When NbW₃S₇Se [P3m1, No. 156] (uniaxial strain ε = -1% along [1-100]) is calculated with PBE+D3(BJ), the volume is 17.8 Å³/atom. When InB₅N₅P [P3m1, No. 156] is calculated with PBE+D3(BJ), the volume is 10.4 Å³/atom. We ran DFT (r2SCAN) on Cd3ZnS3Se [R3m] and found that its volume is 24.6 Å³/atom. When Fe₃CoPt₃Ni [P2/m, No. 10] is calculated with MACE-MPA-0 (machine-learned potential), the volume is 13.4 Å³/atom. When Sn₂Ge₂SSe₇ [Cm, No. 8] is calculated with PET-MAD-S 1.6+D3(BJ) (machine-learned potential), the volume is 24.1 Å³/atom. We ran DFT (PBEsol) on AuGaSeTe [R3m, No. 160] (+1% (0001) biaxial strain) and found that its volume is 27.5 Å³/atom. We ran GFN1-xTB (tight binding) on AlB₃As₄ [Imm2, No. 44] (under an applied pressure of 2 GPa) (remark: doubtful: it relaxed to a cell whose proportions differ from the given one's by over 8%) and found that its volume is 15.7 Å³/atom. When InGaAl₂Sb₄ [P-4m2, No. 115] is calculated with DFT (r2SCAN), the volume is 30.7 Å³/atom. We ran DFT-LDA on Si₂CGe [P-4m2, No. 115] (-2% (001) biaxial strain) and found that its volume is 14.3 Å³/atom. When FePt₂Ni [P4/mmm, No. 123] (uniaxial strain ε = -1.2% along [001]) is calculated with MACE-MPA-0 (machine-learned potential), the volume is 13.8 Å³/atom. We ran DFT (PBE) on calcium nitride hydride [P-3m1, No. 164] and found that its volume is 16.5 Å³/atom. In the lab, Ca2NH (Fd-3m) shows a volume of 16.28 Å³/atom (293 K, diffraction). When HfCd2 [P63/mmc] (-2% biaxial strain in the (0001) plane) is calculated with DFT (PBE), the volume is 20.6 Å³/atom. We ran DFT (PBE) on Mg2Zn3Te5 [Imm2] and found that its volume is 31.9 Å³/atom. When W₂Se₃Te [P3m1, No. 156] (6% unlike-species pairs, P3m1 ordering) is calculated with PET-OMAD-S+D3(BJ) (machine-learned potential), the volume is 19.8 Å³/atom. We ran PET-OMAD-S (machine-learned potential) on YSc₆InN₈ [Cmmm, No. 65] (+4.5% (001) biaxial strain) and found that its volume is 12.6 Å³/atom. We ran DFT (PBEsol) on CoZn [P-6m2, No. 187] (+0.75% (0001) biaxial strain) and found that its volume is 11.7 Å³/atom. We ran DFT (PBE) on AlB2-type magnesium diboride [P6/mmm, No. 191] (uniaxial strain ε = +4.5% along [1-100]) and found that its volume is 9.9 Å³/atom. Experiment gives unstrained MgB2 (P6/mmm) a volume of 9.68 Å³/atom (diffraction). We ran CHGNet 0.3.0+D3(BJ) (machine-learned potential) on vacancy-ordered double perovskite rubidium hexabromostannate (-2.25% (001) biaxial strain) and found that its volume is 33.3 Å³/atom. When TaNbN₂ [C2, No. 5] (uniaxial strain ε = -3.6% along [100]) is calculated with PET-OMat-S (machine-learned potential), the volume is 10.8 Å³/atom. We ran Stillinger-Weber (force field) on HgZnSTe [P3m1, No. 156] (under an applied pressure of 4.5 GPa) and found that its volume is 24.7 Å³/atom. We ran PBE+D3(BJ) on Al₃PAs₂ [P3m1, No. 156] (-0.5% (0001) biaxial strain) and found that its volume is 21.8 Å³/atom. We ran MACE-MPA-0 (machine-learned potential) on NbMoCSi [Pmm2] and found that its volume is 13.3 Å³/atom. When IrOTe [P3m1] is calculated with DFT (PBE), the volume is 17.9 Å³/atom. When defect chalcopyrite ZnGa2Se4 [I-4] is calculated with DFT-LDA, the volume is 22.8 Å³/atom. We ran PBE+U on BaErMn₄O₇ [P1, No. 1] and found that its volume is 14.6 Å³/atom. We ran PET-MAD-S 1.6 (machine-learned potential) on rhombohedral perovskite barium titanate and found that its volume is 13.0 Å³/atom. In the lab, it shows a volume of 12.84 Å³/atom (diffraction). When WRe₃O₁₂ [Pmm2, No. 25] (uniaxial strain ε = +0.8% along [100]) is calculated with rVV10, the volume is 12.6 Å³/atom. We ran DFT (PBEsol) on strontium chloride [I4₁/amd, No. 141] and found that its volume is 36.4 Å³/atom. Measurements on SrCl2 (Fm-3m) find a volume of 28.30 Å³/atom (diffraction). When cubic zinc indium sulfide [Fd-3m, No. 227] is calculated with DFT (PBEsol), the volume is 21.1 Å³/atom. In experiments on it, the volume is 21.21 Å³/atom (diffraction). We ran PET-OMAD-S (machine-learned potential) on CuIn₄GaS₈ [F-43m, No. 216] (+2% (111) biaxial strain) and found that its volume is 21.4 Å³/atom. We ran PBE+D3(BJ) on SbTaBi₂Cl₂ [P-6m2, No. 187] and found that its volume is 23.9 Å³/atom. When Au₁₀InBi [C2, No. 5] (-1% (100) biaxial strain) is calculated with DFT (PBE), the volume is 19.4 Å³/atom.